DFT results

Calculations on MoGeBi (space group C2/m) with r2SCAN+rVV10 yield a magnetic moment per atom of 0.0 μB per atom. With r²SCAN, we obtain for SrZnO (space group C2/m) a magnetic moment per atom of 0.0 μB per atom. Calculations on CdTi2S4 (space group Fd-3m) with r²SCAN yield a bulk modulus B0 of 83 GPa. With r2SCAN+rVV10, we obtain for MgWSe4 (space group I-4) a ρ of 5.05 g/cc and an E_coh per atom of 4.04 eV/atom. Calculations on Sc2SbS5 (space group Imm2) with r2SCAN+rVV10 yield a heat of formation of -1.4 eV/atom. Calculations on the (01-1) facet of LiFeCr4S8 (space group P-1) with r²SCAN (remark: may be polar) yield a surface energy of 0.6 J m-2. With DD-r2SCANH with spin-orbit coupling, we obtain for NaAgF2 (space group R-3m) a calculated energy gap of 5.7 eV. With r²SCAN, we obtain for the (211) facet of TaFe2 (space group Fd-3m) a surface energy of 3.0 J m-2. Calculations on SmGdCrNiSi4 (space group Pmmn) with r²SCAN yield an E_hull (compound itself excluded from the hull) of 1 meV atom⁻¹ and a DOS(EF) of 0.25 per eV per atom. With the RPA on formation and cohesion (on r2SCAN's orbitals), we obtain for D019 Fe3Sn (remark: from white Sn) a RPA energy of formation ΔEf of 0.00 eV/atom. With r²SCAN, we obtain for MnHf2TaN5 (space group C2) a ρ of 9.71 g/cc, an E_hull (compound itself excluded from the hull) of 31 meV atom⁻¹ and an E_coh per atom of 6.74 eV/atom. Calculations on TiGaSn (space group Cmcm) with r²SCAN yield a heat of formation of -0.2 eV/atom. With r2SCAN+rVV10, we obtain for ErYO2(SeO4) (space group C2/c) (remark: 4f moments left out) a magnetic moment per atom of 0.0 μB per atom. Calculations on Y2Mn2Cm2O5Te2F2 (space group C2) with r²SCAN yield a bulk modulus B0 of 82 GPa. In the lab, Mn(NH2)2 (I41/acd) shows a volume of 9.42 Å³/atom (diffraction). Calculations on Mn(NH2)2 (space group P4_2/nmc) with r2SCAN+U+rVV10 yield a mean atomic volume of 9 Å^3/atom. With r²SCAN, we obtain for Y2MoN3 (space group P-1) a heat of formation of -1.4 eV/atom. With r²SCAN, we obtain for wurtzite-derived cadmium germanium nitride a mean atomic volume of 13 Å^3/atom. Calculations on Ti3MoN4 (space group Pm-3m) with r²SCAN yield a ρ of 6.37 g/cc, an E_hull (compound itself excluded from the hull) of 95 meV atom⁻¹, an E_coh per atom of 6.35 eV/atom and a DOS(EF) of 0.56 per eV per atom. Calculations on LaMnAlO4 (space group Pca2_1) with r2SCAN+U yield a magnetic moment per atom of 0.0 μB per atom. Calculations on SrInO2(NO2) (space group P-1) with r²SCAN yield a mean atomic volume of 14 Å^3/atom. Calculations on HgReCl6 (space group P-31c) with r2SCAN+rVV10 yield a stabilisation energy of spiral magnetic order with respect to the lowest-energy collinear order of 4.1 meV per magnetic atom, a twist rate of the spin spiral of 369 ° per nm, a spin-spiral period of 10 angstrom and a deviation from collinearity of the nearest mutually rotated spins in the spin spiral of 60 deg. With r2SCAN+rVV10, we obtain for the (100) facet of Na2SnTe2S (space group Cmc2_1) a VBM depth below vacuum of 5.0 eV. Calculations on PbRuTeO6 (space group P-31c) with r2SCAN+rVV10 yield a highest magnetic moment on any atom of 1.12 Bohr magnetons, a Js of 0.00 T and a lowest energy among non-FM spin configurations, referenced to FM of -12 meV per magnetic atom. Calculations on MnCr2VTe6 (space group P-31c) with r²SCAN yield a rigidity modulus of 27 GPa and a Young's modulus of 69 GPa. Calculations on Fe2PdAl3 (space group C2/m) with r²SCAN yield a rigidity modulus of 63 GPa and a Young's modulus of 165 GPa. With r²SCAN, we obtain for In3WN5 (space group I-42d) a mean atomic volume of 16 Å^3/atom. Calculations on the (0001) facet of VSe2 (vanadium diselenide) (space group P-3m1) with LDA yield a surface energy of 0.1 J m-2. Calculations on FeScAlCrTe6 (space group P2_1/m) with r2SCAN+rVV10 yield a heat of formation of -0.6 eV/atom. Calculations on LaAu2InO4 (space group P-1) with r²SCAN yield a heat of formation of -1.8 eV/atom. With r2SCANh, we obtain for stannite Cu2CdSnS4 (space group I-42m) a heat of formation of -0.6 eV/atom. Calculations on Fe2NiCu (space group P4/mmm) with r²SCAN yield a heat of formation of 0.0 eV/atom. Calculations on ZnSnSiO5 (space group Pcca) with r2SCAN+rVV10 yield a mean atomic volume of 13 Å^3/atom.